| Compound | Symmetry | System | Functional | Calculated direct band gap [eV] | lab value |
|---|---|---|---|---|---|
| rhombohedral ordered Sc0.5Ga0.5N | No. 166 | - | LDA | 2.845 | - |
| tetragonal CsKCdSe2 | No. 115 | - | HSE06@PBE | 2.110 | - |
| trigonal ordered AlP0.5As0.5 | No. 156 | - | r²SCANh | 2.854 | - |
| rhombohedral ordered Cs0.5K0.5Cl | No. 166 | under biaxial strain of +0.5% in the (0001) plane | MS2 | 5.560 | - |
| zinc-blende CuCl | F-43m | started as R3m | PBEsol+D3 | 0.248 | band gap 3.4 eV (0 K) |
| rhombohedral scandium aluminate (ScAlO3) | No. 161 | - | HSE06 | 6.850 | - |
| rhombohedral SrCaPt3O8 | No. 160 | - | PBE0@PBE | 3.361 | - |
| monoclinic ordered SnSe1.25S0.75 | No. 8 | ε_[100] = -0.5%, uniaxial | PBE+D3(BJ) | 0.419 | - |
| rutile titania | - | - | GW (G0W0@PBE) | 3.114 | smallest direct gap 3.2 eV (rutile) |
| trigonal YSc2N3 | No. 164 | ε_[0001] = +1%, uniaxial | PBEsol0 | 2.441 | - |
| gamma-cuprous bromide | - | - | rSCAN | 0.853 | band gap 3.07 eV (1.6 K) |
| Rb2PdF6 | Fm-3m | - | PBEsol | 2.238 | - |